First-principles data

HgS₂Te₂Zn₃ in P3m1
functional: SevenNet-l3i5 (machine-learned potential)
formation energy: -0.4 eV/atom

InNbO4 in Pnc2, -2.4% biaxial strain in the (001) plane
functional: rev-vdW-DF2
calculated smallest direct gap: 3.519 eV

ordered SrSe₀.₈Te₀.₂ in Immm, ε = +3.6% along [001], all other strain components zero
functional: GGA-PBEsol
remark: without LO-TO splitting
highest zone-center phonon: 171 cm-1

In2Al2P3N in Pmm2
functional: r²SCAN
remark: without LO-TO splitting
highest zone-center phonon: 490 cm-1

Ge₃In₄O₁₄Si in R3̄m
functional: GGA-PBEsol
remark: doubtful
hole mass (harmonic mean over directions): 4.716 m_e

palladium in Fm3̄m, +0.8% strain applied along the [111] axis
functional: PBEsol+DMFT
largest lasting moment of a d shell in the paramagnet: 0.140 μB
largest instantaneous moment of a d shell: 0.741 μB
mass enhancement of the quasiparticles: 1.303

Al₅As₅InSb in Cm
functional: r²SCAN
calculated band gap: 0.3 eV

Si2GeSn in Cm
functional: r²SCAN
remark: doubtful: the gap is so narrow that the bands may be crossed or inverted
calculated band gap: 0.0 eV

bismuth oxysulfide in C2/c
functional: r²SCAN
remark: without LO-TO splitting
highest zone-center phonon: 501 cm-1

AgBeCuS₄Si in I4̄
functional: BEEF-vdW
electron effective mass: 0.28 m_e

PTi₂ in P6̄2m
functional: r²SCAN
resistivity at 300 K: 170 μΩ cm

Fe₄RuTa in F4̄3m
functional: r²SCAN
magnetic moment: 1.8 μB/atom

Al₃PdSc₃Si₂ in P6̄2m
functional: LDA (VWN)
density of states within about 0.2 eV of the Fermi level: 0.429 states/eV per atom

AuAg4Sn in C2/m
functional: GGA-PBEsol
formation energy: -0.1 eV/atom

cubic CsPbCl3 in Pm-3m
functional: HSE
volume: 37 Å³/atom
experimental value: volume 35.22 Å³/atom (diffraction)

AlIn₃N₂P₂ in Pmm2
functional: HSE12s
calculated smallest direct gap: 0.409 eV

Ge₇Si₄Sn in P1, biaxially strained by -0.8% in the (001) plane
functional: MACE-MPA-0 (machine-learned potential)
remark: without LO-TO splitting
highest zone-center phonon: 403 cm-1

La₃MgO in Pm3̄m
functional: MACE-MPA-0 (machine-learned potential)
shear modulus (Hill average): 27.58 GPa
Young's modulus (Hill average): 70.40 GPa
elastic constant C11: 83.19 GPa
elastic constant C12: 37.10 GPa
elastic constant C44: 31.09 GPa
Poisson's ratio (Hill average): 0.276

AlB₃P₄ in Cm, biaxially strained by +0.8% in the (010) plane
functional: GGA-PBEsol
volume: 14 Å³/atom

CdO₃Sr₂ in I4/mmm
functional: AM05
bulk modulus: 94 GPa

RuTi₂Zn in P4/mmm, -1% strain applied along the [001] axis
functional: PET-OMAD-S (machine-learned potential)
volume: 15 Å³/atom

AuGa₃La in I4mm
functional: LAK
density of states within about 0.2 eV of the Fermi level: 0.263 states/eV per atom

HfSe₆Sn₂ in R3̄, +3.6% strain applied along the [112̄0] axis
functional: r²SCAN
calculated smallest direct gap: 0.628 eV

Ir₃RhSb₄Ti₄ in P4̄3m
functional: r²SCAN
hole mass (harmonic mean over directions): 0.573 m_e
shear modulus (Hill average): 69.34 GPa
Young's modulus (Hill average): 182.9 GPa
highest zone-centre vibration of the computed cell: 284.1 cm⁻¹
energy of mixing from TiRhSb and TiIrSb in the F-43m structure: 0.311 meV/atom
Poisson's ratio (Hill average): 0.319

As₂OSSe in P1, biaxially strained by -1.6% in the (010) plane
functional: rVV10
remark: without LO-TO splitting
highest zone-center phonon: 658 cm-1

O₈SiSn₆ in F4̄3m
functional: GGA-PBEsol
Poisson's ratio (Hill average): 0.285
longitudinal speed of sound in a polycrystal: 3.655 km/s
transverse speed of sound in a polycrystal: 2.005 km/s
elastic Debye temperature: 253.2 K

Rb2AsOF5 in I4mm
functional: r²SCAN
mean electronic relative permittivity: 2.043
long-wavelength refractive index (mean over directions): 1.429
birefringence (extraordinary less ordinary index): 0.013

Al₂As₃Ga in Imm2
functional: GGA-PBEsol
volume: 23 Å³/atom

B₄YZr in P6/mmm
functional: r²SCAN
remark: doubtful: two programs disagree under PBEsol
resistivity from phonons at 300 K (along c): 11.21 μΩ cm

Bi₃O₄S₄Sb in Amm2
functional: MACE-MPA-0 (machine-learned potential)
remark: doubtful: the cell and its end members may not have kept one structure
energy of mixing from BiSO and SbSO in the I4/mmm structure: -10.68 meV/atom

CdCu₂S₄Ti in I4̄2m
functional: HSE
formation energy: -0.9 eV/atom

PRuTa in F4̄3m
functional: r2SCAN+rVV10
formation energy: -0.6 eV/atom